| crystal | space group | system | method | remark | result | experiment |
|---|---|---|---|---|---|---|
| B27-TiB | - | uniaxially strained by +1.5% along [100] | DFT (r2SCAN) | - | length of lattice vector a 6.196 Å; unit-cell parameter b 3.041 Å; c lattice constant 4.540 Å; crystal density 4.556 g/cm^3; mean distance to the closest neighbouring atom 2.084 Å; minimum distance from B to its nearest neighbors 1.810 Å | TiB (Pnma): a = 6.12, b = 3.06, c = 4.56 Å (diffraction, on the paper's own axes); unstrained TiB (Pnma): density = 4.5 g/cm³ |
| Co2Cu4Al intermetallic | C2/m | - | DFT (PBEsol) | - | length of lattice vector a 10.50 Å; unit-cell parameter b 2.589 Å; c lattice constant 6.192 Å; crystal density 8.371 g/cm^3; mean distance to the closest neighbouring atom 2.440 Å; lattice parameter β (conventional cell) 109.9 degrees | - |
| ordered In0.2Al0.8As0.8Sb0.2 | R3m | (0001) biaxial strain, ε = +1% | hybrid DFT (HSE06) | - | length of lattice vector a 4.183 Å; c lattice constant 50.58 Å; crystal density 4.187 g/cm^3; mean distance to the closest neighbouring atom 2.501 Å; minimum distance from As to its nearest neighbors 2.447 Å; distance from As to its farthest first-shell neighbor 2.643 Å | - |
| Fr3K2AgSbP | R3m | - | DFT (r2SCAN) | - | length of lattice vector a 6.220 Å; c lattice constant 28.63 Å; crystal density 5.233 g/cm^3; mean distance to the closest neighbouring atom 3.221 Å | - |
| Cs3Cl2Br | P-6m2 | uniaxially strained by +0.8% along [0001] | DFT (PBEsol) | - | length of lattice vector a 4.774 Å; c lattice constant 12.96 Å; crystal density 3.567 g/cm^3; mean distance to the closest neighbouring atom 3.483 Å; minimum distance from Br to its nearest neighbors 3.570 Å; distance from Br to its farthest first-shell neighbor 3.570 Å | - |
| SnAsTe3 | P21/m | - | DFT (r2SCAN) | - | length of lattice vector a 7.557 Å; unit-cell parameter b 4.089 Å; c lattice constant 10.74 Å; crystal density 5.945 g/cm^3; mean distance to the closest neighbouring atom 2.851 Å; lattice parameter β (conventional cell) 103.9 degrees | - |
| Ge2S3H2 | R-3 | (0001) biaxial strain, ε = +0.75% | HSE06+D3 | - | length of lattice vector a 9.922 Å; c lattice constant 21.61 Å; crystal density 2.633 g/cm^3; mean distance to the closest neighbouring atom 1.820 Å; minimum distance from H to its nearest neighbors 1.519 Å; distance from H to its farthest first-shell neighbor 1.527 Å | - |
| Co6NiGe2Si2 | P3m1 | - | DFT (r2SCAN) | - | length of lattice vector a 3.886 Å; c lattice constant 9.745 Å; crystal density 7.998 g/cm^3; mean distance to the closest neighbouring atom 2.332 Å | - |
| SrAg4Zn | P-6m2 | +2% biaxial strain in the (0001) plane | DFT (r2SCAN) | - | length of lattice vector a 5.879 Å; c lattice constant 4.327 Å; crystal density 7.494 g/cm^3; mean distance to the closest neighbouring atom 2.845 Å; minimum distance from Zn to its nearest neighbors 2.726 Å; distance from Zn to its farthest first-shell neighbor 2.726 Å | - |
| NbSn2S6 (niobium tin sulfide) | C2/m | uniaxially strained by +3% along [001] | r²SCAN+D3(BJ) | - | length of lattice vector a 13.21 Å; unit-cell parameter b 3.544 Å; c lattice constant 8.970 Å; crystal density 4.274 g/cm^3; mean distance to the closest neighbouring atom 2.509 Å; minimum distance from Nb to its nearest neighbors 2.471 Å | - |
| TaW3S2Se6 | P-6m2 | - | rev-vdW-DF2 | - | length of lattice vector a 3.304 Å; c lattice constant 25.77 Å; crystal density 8.660 g/cm^3; mean distance to the closest neighbouring atom 2.519 Å | - |
| Ti2Ir2Co2ZnGa | P-4m2 | - | DFT (r2SCAN) | - | length of lattice vector a 4.240 Å; c lattice constant 5.960 Å; crystal density 11.36 g/cm^3; mean distance to the closest neighbouring atom 2.585 Å | - |
| Pt3Ni3GeSi2 | I-4m2 | under 6 GPa pressure | DFT (r2SCAN) | - | length of lattice vector a 3.761 Å; c lattice constant 17.73 Å; crystal density 11.78 g/cm^3; mean distance to the closest neighbouring atom 2.360 Å | - |
| PtCu2 | C2/m | at 16 GPa | DFT (r2SCAN) | - | length of lattice vector a 9.103 Å; unit-cell parameter b 2.684 Å; c lattice constant 6.215 Å; crystal density 14.94 g/cm^3; mean distance to the closest neighbouring atom 2.456 Å; average of the 12 shortest interatomic distances from the Pt site 2.627 Å | - |
| LaCoZn3 intermetallic | Pm-3m | under 10 GPa pressure | DFT (r2SCAN) | - | length of lattice vector a 4.440 Å; crystal density 7.475 g/cm^3; mean distance to the closest neighbouring atom 2.404 Å; minimum distance from Zn to its nearest neighbors 2.220 Å; distance from Zn to its farthest first-shell neighbor 2.220 Å; relative change in volume ΔV/V_0 -9.390 % | - |
| ordered Sr2AlGeAs0.5P0.5 | Pm | - | DFT (r2SCAN) | - | length of lattice vector a 7.612 Å; unit-cell parameter b 4.271 Å; c lattice constant 9.445 Å; crystal density 3.714 g/cm^3; mean distance to the closest neighbouring atom 2.634 Å; lattice parameter β (conventional cell) 107.3 degrees | - |
| NaLaIn2I6 (sodium lanthanum indium iodide) | R3 | uniaxially strained by -1.5% along [0001] | hybrid DFT (HSE06) | - | length of lattice vector a 8.586 Å; c lattice constant 21.65 Å; crystal density 4.156 g/cm^3; mean distance to the closest neighbouring atom 3.235 Å; minimum distance from Na to its nearest neighbors 3.219 Å; distance from Na to its farthest first-shell neighbor 3.317 Å | - |
| Cs2PbTe2 (cesium lead telluride) | Ibam | (001) biaxial strain, ε = -2.4% | hybrid DFT (HSE06) | - | length of lattice vector a 8.257 Å; unit-cell parameter b 15.25 Å; c lattice constant 8.003 Å; crystal density 4.799 g/cm^3; mean distance to the closest neighbouring atom 3.390 Å; minimum distance from Te to its nearest neighbors 3.140 Å | - |
| chalcopyrite-type ZnGeP2 | - | (110) biaxial strain, ε = -1% | hybrid DFT (HSE06) | - | length of lattice vector a 5.458 Å; c lattice constant 10.63 Å; crystal density 4.194 g/cm^3; mean distance to the closest neighbouring atom 2.327 Å; minimum distance from Ge to its nearest neighbors 2.315 Å; distance from Ge to its farthest first-shell neighbor 2.324 Å | unstrained ZnGeP2 (I-42d): density = 4.12 g/cm³ (single crystal); unstrained ZnGeP2 (chalcopyrite, I-42d): a = 5.465, c = 10.771 Å (298 K) |
| AlMn | P4/mmm | +1.2% biaxial strain in the (001) plane | DFT (PBEsol) | not the ground state | length of lattice vector a 2.824 Å; c lattice constant 3.145 Å; crystal density 5.426 g/cm^3; mean distance to the closest neighbouring atom 2.541 Å; minimum distance from Al to its nearest neighbors 2.541 Å; distance from Al to its farthest first-shell neighbor 2.824 Å | unstrained AlMn (τ (L1_0), P4/mmm): density = 5.2 g/cm³; unstrained AlMn (τ, tetragonally distorted CsCl type, P4/mmm): a = 2.77, c = 3.54 Å |
| Ta3ReS6Se2 | Imm2 | (010) biaxial strain, ε = -1.5% | r²SCAN+D3(BJ) | - | length of lattice vector a 3.244 Å; unit-cell parameter b 25.19 Å; c lattice constant 5.615 Å; crystal density 7.813 g/cm^3; mean distance to the closest neighbouring atom 2.440 Å; minimum distance from Ta to its nearest neighbors 2.430 Å | - |
| ordered LaCuAl0.5In0.5Ga2 | Pmm2 | (100) biaxial strain, ε = +0.75% | DFT (r2SCAN) | - | length of lattice vector a 4.279 Å; unit-cell parameter b 4.347 Å; c lattice constant 10.81 Å; crystal density 6.821 g/cm^3; mean distance to the closest neighbouring atom 2.615 Å; minimum distance from Ga to its nearest neighbors 2.413 Å | - |
| MnNiZn6 | I4/mmm | at 12 GPa | DFT (PBEsol) | - | length of lattice vector a 5.134 Å; c lattice constant 7.163 Å; crystal density 8.897 g/cm^3; mean distance to the closest neighbouring atom 2.550 Å | - |
| HfSn4Se10 (hafnium tin selenide) | P-3m1 | uniaxially strained by -1.5% along [1-100] | HSE06+D3 | - | length of lattice vector a 3.758 Å; c lattice constant 31.88 Å; crystal density 6.088 g/cm^3; mean distance to the closest neighbouring atom 2.672 Å; minimum distance from Hf to its nearest neighbors 2.659 Å; distance from Hf to its farthest first-shell neighbor 2.674 Å | - |